DFT (r2SCAN) run on ordered Mg0.75Zn0.25O (space group Imm2), at 4 GPa finished: cell volume per atom = 10.8 Å^3/atom
hybrid DFT (HSE06) run on Pb3Hf2SnO9 (space group P3m1), on the lattice of Pb3Hf2TiO9 finished: calculated minimum direct energy gap = 4.147 eV
PET-OMAD-S (machine-learned potential) run on ScHfSnN (space group P-3m1) (remark: without LO-TO splitting) finished: highest optical phonon frequency at Γ = 508 cm^-1
DFT (r2SCAN) run on BN (space group F-43m), -2.4% uniaxial strain along [001] finished: cell volume per atom = 5.8 Å^3/atom [experimental value: unstrained BN (F-43m): volume = 5.91 Å³/atom (diffraction)]
HISS+SOC run on MgSb2O6 (space group C2/m) finished: effective mass of electrons = 0.36 m0
hybrid DFT (HSE06) run on SnS2 (space group Fd-3m), -3.6% uniaxial strain along [001] finished: crystal density = 4.341 g cm⁻³, average distance from each atom to its closest neighbor = 2.531 Å, minimum first-shell distance around Sn = 2.531 Å, longest Sn–neighbour distance in the first coordination sphere = 2.578 Å, strain averaged over the two transverse directions = 1.229 % [experimental value: unstrained SnS2 (berndtite, P-3m1): density = 4.5 g/cm³ (synthetic)]
optB88-vdW run on Lu6CoO12 (space group R-3) finished: electronic DOS in a window of about ±0.4 eV centered on the Fermi energy = 0.616 states/eV per atom, spin polarisation of the electronic states near the Fermi level = -44.00 %, maximum local spin moment = 1.320 μB
rVV10 run on HfZrS3Te (space group P3m1) finished: lowest zone-centre optic mode frequency (negative when imaginary) = 25.21 cm^-1
vdW-DF-cx run on SrSe (space group R3m) finished: cell volume per atom = 30.4 Å^3/atom [experimental value: SrSe (Fm-3m): volume = 30.23 Å³/atom (diffraction)]
optB88-vdW run on ScO2 (space group C2/m), +1.5% uniaxial strain along [100] finished: cell volume per atom = 10.7 Å^3/atom
PET-OMAD-S+D3(BJ) (machine-learned potential) run on In2GaP2As (space group C2) finished: cell volume per atom = 23.7 Å^3/atom
DFT (r2SCAN) run on Cs2CaMgSb2 (space group P-4m2) finished: cell volume per atom = 40.0 Å^3/atom
hybrid DFT (HSE06) run on K2WO4 (space group I-42m) finished: crystal density = 2.957 g cm⁻³, average distance from each atom to its closest neighbor = 2.035 Å, a = 6.329 Å, lattice parameter c = 9.142 Å, average K-site bond length (4 nearest neighbors) = 2.688 Å [experimental value: K2WO4 (monoclinic, C2/m): density = 4.208 g/cm³]
hybrid DFT (HSE06) run on ZrCu2Ni2Ga (space group Imm2) (remark: without LO-TO splitting) finished: highest optical phonon frequency at Γ = 359 cm^-1
WC run on Sc3Ru2Ni (space group Cmmm) finished: electronic DOS in a window of about ±0.2 eV centered on the Fermi energy = 0.473 states/eV per atom
HSE12s run on MgIrCuGa (space group F-43m) finished: calculated E_gap = 0.00 eV
PET-OMAD-S (machine-learned potential) run on Cu3In4 (space group Cmmm) finished: cell volume per atom = 18.3 Å^3/atom
DFT-PBEsol run on NiAgIn4 (space group P4/mmm), at 3 GPa finished: lowest zone-centre optic mode frequency (negative when imaginary) = 80.25 cm^-1
hybrid DFT (HSE06) run on TiTaGaC (space group P-3m1), +1.5% biaxial strain in the (0001) plane finished: cell volume per atom = 14.1 Å^3/atom
DFT (r2SCAN) run on Ti6Mo2Cu3Ni (space group I4mm) finished: formation energy per atom = -0.14 eV/atom
DFT-PBEsol run on Sc2SiGeO7 (space group Cm) (remark: doubtful) finished: hole eff. mass (directional harmonic avg.) = 2.766 m0
rVV10 run on ordered Sn0.25Ge0.75S (space group Pm), +1.2% biaxial strain in the (001) plane finished: cell volume per atom = 23.5 Å^3/atom
hybrid DFT (HSE06) run on Be3ZnSeTe3 (space group Pm), +2% biaxial strain in the (100) plane finished: calculated minimum direct energy gap = 2.312 eV, strain energy per atom = 7.485 meV atom⁻¹, mean in-plane stress σ∥ (positive = tensile) = 2.568 GPa
PET-OMat-S+D3(BJ) (machine-learned potential) run on Sn3Pt2S8Se2 (space group P3m1) (remark: without LO-TO splitting) finished: highest optical phonon frequency at Γ = 347 cm^-1
DFT-PBEsol run on Ag2ZnPbS4 (space group I-4) finished: formation energy per atom = -0.28 eV/atom
hybrid DFT (HSE06) run on Mg3Cd3Se5Te (space group P3m1), -1.6% uniaxial strain along [0001] finished: calculated minimum direct energy gap = 1.444 eV, strain energy per atom = 1.247 meV atom⁻¹, σ (uniaxial, tension positive) = -0.856 GPa
DFT (r2SCAN) run on Sr2Ag3In (space group Cm), at 2 GPa finished: cell volume per atom = 25.5 Å^3/atom
DFT (r2SCAN) run on calcite-type ScBO3 (space group R-3c) finished: second-order elastic constant C44 = 82.67 GPa, Γ-point frequency of the computational cell's topmost phonon branch = 1221 cm^-1, Hill-averaged Poisson ratio = 0.290, longitudinal wave velocity of the polycrystalline aggregate = 9.223 km/s, vt (polycrystal) = 5.018 km/s, Debye temperature derived from elastic moduli = 771.4 K
DFT-PBEsol run on PtTe2 (space group Fd-3m) finished: cell volume per atom = 28.5 Å^3/atom [experimental value: PtTe2 (P-3m1): volume = 24.43 Å³/atom (diffraction)]
hybrid DFT (HSE06) run on Zn3TeN4 (space group I-42m) finished: calculated minimum direct energy gap = 1.714 eV
DFT (r2SCAN) run on InAl2PAs2 (space group I-4m2), at 1 GPa (remark: without LO-TO splitting) finished: highest optical phonon frequency at Γ = 411 cm^-1
DFT-PBEsol run on Cs2ZrCl6 (space group P-3m1), +1.5% uniaxial strain along [1-100] (remark: without LO-TO splitting) finished: highest optical phonon frequency at Γ = 317 cm^-1